When SnSSe in P3m1 is calculated with MVS, the theoretical widest gap near the Fermi level is 1.319 eV and the theoretical gap between filled and empty levels is 1.319 eV. When SnSSe (alloy, P-3m1) is measured, the band gap is 1.59 eV (nanostructure, diffuse reflectance).
We ran DD-r2SCANH on the calcium iron tantalum oxide CaFeTaO5 in C2/c and found that its theoretical widest gap near the Fermi level is 4.542 eV, its theoretical gap between filled and empty levels is 4.542 eV and its largest spin moment on one atom is 4.126 μB.
When S on the O site (next to 1 Nb) in lithium tantalum niobium oxide Li2TaNbO6 in Pmm2 (substituted fraction x = 1/18) is calculated with HSE06, the theoretical widest gap near the Fermi level is 2.259 eV and the theoretical gap between filled and empty levels is 2.259 eV.
When Mg on the In site in yttrium scandium indium nitride Y2ScInN4 in C2/m (substituted fraction x = 1/4) is calculated with HSE06, the theoretical widest gap near the Fermi level is 1.798 eV and the theoretical gap between filled and empty levels is 0.000 eV.
When a neutral Li interstitial in Ga5BAs6 in Cm (72-atom cell) is calculated with r²SCAN, the theoretical widest gap near the Fermi level is 0.545 eV and the theoretical gap between filled and empty levels is 0.000 eV.
We ran evGW@r2SCAN on Sc on the Ti site in magnesium zirconium titanium oxide MgZrTiO5 in Cmc21 (substituted fraction x = 1/6) and found that its theoretical widest gap near the Fermi level is 3.694 eV and its theoretical gap between filled and empty levels is 2.896 eV.
When the neutral He interstitial in aluminium antimonide in P42/mnm (32-atom supercell) is calculated with r2SCAN+D4, the theoretical widest gap near the Fermi level is 1.064 eV and the theoretical gap between filled and empty levels is 1.064 eV. Experimentally, undoped AlSb (sphalerite, F-43m) has a band gap of 1.6 eV (298 K).
We ran LDA on Zr on the Ti site in perovskite calcium titanium trioxide in Pnma (substituted fraction x = 1/8) and found that its theoretical widest gap near the Fermi level is 2.445 eV and its theoretical gap between filled and empty levels is 2.445 eV. In the lab, undoped CaTiO3 (perovskite, Pnma) shows a band gap of 3.56 eV.
We ran WC on As on the P site in Li5PS in P4/mmm (substituted fraction x = 1/8) and found that its theoretical widest gap near the Fermi level is 1.368 eV and its theoretical gap between filled and empty levels is 1.368 eV.
We ran HSE06 on Mn substituting for Cu in 2H-ScCuO2 in P63/mmc (1 in 8) and found that its theoretical widest gap near the Fermi level is 1.376 eV, its theoretical gap between filled and empty levels is 1.047 eV, its net spin moment of the cell is 4 μB and its largest spin moment on one atom is 3.665 μB. Measurements on undoped ScCuO2 (phase not stated) find an optical gap of 3.3 eV.
When Al on the Si site in SiBiSe3 in R-3 (substituted fraction x = 1/6) is calculated with SCAN+rVV10, the theoretical widest gap near the Fermi level is 0.655 eV and the theoretical gap between filled and empty levels is 0.000 eV.
When the neutral H interstitial in cesium lanthanum lutetium sulfide Cs2LaLuS4 in P-3m1 (32-atom supercell) is calculated with PBEsol (remark: doubtful: the cell isn't fully relaxed), the theoretical widest gap near the Fermi level is 1.454 eV and the theoretical gap between filled and empty levels is 0.000 eV.
When a neutral O vacancy (4-fold site) in Mg2V2O7 in C2/m (33-atom cell) is calculated with WC (remark: doubtful), the theoretical widest gap near the Fermi level is 2.501 eV.
We ran HSE06 on Hg on the Cd site (next to 4 Te) in Mg2Cd2SeTe3 in R3m (substituted fraction x = 1/8) and found that its theoretical widest gap near the Fermi level is 1.425 eV and its theoretical gap between filled and empty levels is 1.425 eV.
We ran B3LYP on In on the Ca site in anhydrous calcium sulfate in I41/a (substituted fraction x = 1/8) (remark: doubtful: the run may have ended in a false, metastable or unconverged electronic or spin state) and found that its theoretical widest gap near the Fermi level is 3.967 eV, its theoretical gap between filled and empty levels is 0.000 eV, its net spin moment of the cell is 0.500 μB and its largest spin moment on one atom is 0.213 μB.
We ran HSE06 on Ga4Al4N7P in Pm and found that its theoretical widest gap near the Fermi level is 0.761 eV and its theoretical gap between filled and empty levels is 0.761 eV.